BeGeN2 [Pna21], (010) surface, 5.9 Å film
functional: DFT-HSE06
mean NN distance: 1.689 Å
film thickness t from the outermost nuclear positions: 4.408 Å
minimum atomic pair distance r_min: 1.589 Å

Zn2SiO4 [I-42m]
functional: DFT-r2SCAN
heat of formation: -2.3 eV/atom
expt.: Zn2SiO4 (R-3): formation enthalpy = -1636.7 kJ/mol (298 K)

chalcopyrite silver aluminium selenide, Ge_Se center, 1 out of 16
functional: MS0
remark: doubtful
computed largest gap near E_F: 0.830 eV
expt.: undoped AgAlSe2 (I-42d): band gap = 2.55 eV

H2MnAsO5 [C2/c], neutral H vacancy, 36-atom cell
functional: DFT-r2SCAN
remark: not the ground state
cell spin magnetic moment: 15 μ_B
largest atomic spin magnetic moment: 3.710 μ_B

GaAl4P2As3 [Imm2]
functional: HSE12
computed E_g (direct): 2.449 eV

Mg2Pt5Cu [I4/mmm], neutral Cu-on-Mg antisite, 32-atom cell, from the pure elements
functional: mBEEF
remark: doubtful: it includes the strain energy of another functional's geometry
energy of formation: 2.2 eV

trigonal Ge2As2Te5 [P-3m1], Ag_Te center (next to 3 As), 1 out of 20
functional: r2SCAN+rVV10
substitutional energy: 1.0 eV

orthorhombic AlYN2 [Pna2_1]
functional: DFT-HSE06
heat of formation: -1.5 eV/atom

monoclinic Al8WHf3 [Cm], V_Hf^{×} center (next to 12 Al and 4 Hf), 36-atom supercell, elemental reference states
functional: optB88-vdW
remark: doubtful: it includes the strain energy of another functional's geometry
energy of formation: 2.8 eV

famatinite-type Cu3SbSe4, Mn_Cu center (site 2 of 2), 1 out of 12
functional: DFT-PBEsol
density of states N(E) averaged over approximately E_F ± 0.4 eV: 0.417 states/eV per atom
degree of spin polarisation around E_F: 2.33 %
cell spin magnetic moment: 3.693 μ_B
largest atomic spin magnetic moment: 3.702 μ_B

rhombohedral Au4MgCa2Sr [R-3m]
functional: DFT-PBEsol
density of states N(E) averaged over approximately E_F ± 0.2 eV: 0.598 states/eV per atom
G_VRH: 10.72 GPa
Hill-averaged Young's modulus: 29.65 GPa
elastic modulus C11: 77.09 GPa
elastic modulus C12: 50.33 GPa
elastic modulus C13: 31.92 GPa

trigonal ordered Cs0.5Rb1.5K0.5Na0.5As [P3m1]
functional: DFT-HSE06
average volume per atom: 40 Å3/atom